Computed values

We ran DFT (r2SCAN) on Ba2SrAu2Al2O5 (P1, triclinic) and found that its average volume per atom is 19.1 A^3/atom.
We ran DFT (r2SCAN) on Mg6NbO8 (Cmme, orthorhombic) and found that its magnetic moment is 0.00 μB/atom.
When L10 MnIr (P4/mmm) is calculated with DFT (r2SCAN), the average volume per atom is 13.6 A^3/atom. When it is measured, the volume is 13.53 Å³/atom (diffraction).
When a (2 0 -1) slab of TaW2GeSi5 (C2, monoclinic) is calculated with DFT (r2SCAN), the γ_surf is 1.76 J m-2.
When a (0 0 1) slab of La4As2O4S5 (P1, triclinic) is calculated with r2SCAN+rVV10 (remark: may be polar), the γ_surf is 0.60 J m-2.
We ran DFT (PBEsol) on CuBe4Si (F-43m) and found that its bulk modulus B is 124 GPa.
When GdTiTaO6 (gadolinium titanium tantalate) (Pna2_1, orthorhombic) (temperature: 300) is calculated with r2SCAN+U (remark: without scattering by spins), the maximum directional κ_L at 300 K from the r2SCAN+U phonon Boltzmann transport equation is 7.29 W/(m·K), the κ_l,avg (300 K, isotopically pure, BTE, r²SCAN+U) is 5.72 W/(m·K), the lattice thermal conductivity along the a axis at 300 K from the Boltzmann transport equation with r2SCAN+U is 4.38 W/(m·K), the lattice contribution to the thermal conductivity along b at 300 K (Peierls–Boltzmann equation, r2SCAN with a Hubbard U correction) is 5.28 W/(m·K) and the phonon thermal conductivity in the c direction at 300 K from the BTE with r2SCAN+U force constants is 7.29 W/(m·K).
When ordered Cs0.5Rb0.5Pb (I4_1/acd, tetragonal) is calculated with r2SCAN+rVV10, the average volume per atom is 44.6 A^3/atom.
When RbKZrTe3 (C2/m, monoclinic) is calculated with r2SCAN+rVV10 with independent particles and HSE06's gap, the spread of the absorption onset energy E_onset between polarisations is 0.06 eV, the electronic contribution to the relative permittivity at the independent-particle level is 7.23, the photovoltaic efficiency limit for an absorber thickness of 500 nm is 19.7 % and the absorption coefficient at 589 nm is 14.51 per μm.
We ran phonons alone in r2SCAN, at 300 K on TiV4Al2C3 (R-3m, rhombohedral) and found that its electronic mean free path ℓ at T = 300 K calculated with r²SCAN is 8.3 nm.
We ran DFT (r2SCAN) on InGa12AlN14 (P3, trigonal) and found that its magnetic moment is 0.00 μB/atom.
We ran DFT (r2SCAN) on SrBr2 (Pbca) and found that its computed energy band gap is 5.25 eV.
We ran hybrid DFT (HSE06) on KGa4AlSnP6 (P3m1, trigonal) and found that its E_form is -0.50 eV per atom.
We ran PBEsol, with HSE06's band energies on ZnBeTe2 (I-42d) (carriers: holes) and found that its percentage of hole resistivity due to acoustic phonon scattering (rounded to the nearest 5%) is 10 % and its m*_DOS,h (HSE06 bands) is 0.66 m₀.
When V2Mn5Co2Al3 (P-3m1, trigonal) is calculated with DFT (r2SCAN), the average volume per atom is 12.9 A^3/atom.
We ran DFT (r2SCAN) on a (10-10) slab of Mg2ZnN2 (P6_3/mmc, hexagonal) and found that its IP is 3.40 eV.
When ordered In0.5Ga0.5N (Pna2_1, orthorhombic) is calculated with r2SCAN+rVV10, the density is 6.68 g/cm³ and the cohesive energy is 4.24 eV per atom.
We ran DFT (r2SCAN) on the (111) surface of CsVN2 (Fd-3m) and found that its IP is 2.46 eV.
When Gd2MgBe2Si2O10 (P21/c) is calculated with DFT (r2SCAN), the bulk modulus B is 161 GPa.
When a (0 1 1) slab of SrGa2O4 (strontium gallate) (Pnma, orthorhombic) is calculated with DFT (r2SCAN), the γ_surf is 1.15 J m-2.
We ran hybrid DFT (HSE06) on CaPbSe2 (P4/mmm, tetragonal) and found that its computed min. direct gap is 1.02 eV and its computed SOC-corrected band gap is 0.23 eV.
We ran DFT (PBEsol) on CuIrTe2 (P-3m1) and found that its phonon-limited electrical resistivity at 300 K in the lowest-resistivity direction is 22.92 μΩ cm, its ratio of the resistivity along the least conductive direction to that along the most conductive is 1.42, its resistivity due to phonon scattering at 77 K, calculated with Ziman's formula is 5.07 μΩ cm, its temperature coefficient of the phonon-limited resistivity at 300 K is 0.347 % per K, its electron mean free time in the Drude model at 300 K is 15.0 fs and its PBEsol plasma energy is 3.58 eV.
We ran r2SCANh on TaWSi4 (P4/mmm, tetragonal) and found that its E_form is -0.38 eV per atom.
When Cs2Al7Sb5 (P-4m2, tetragonal) is calculated with hybrid DFT (HSE06), the computed energy band gap is 0.00 eV.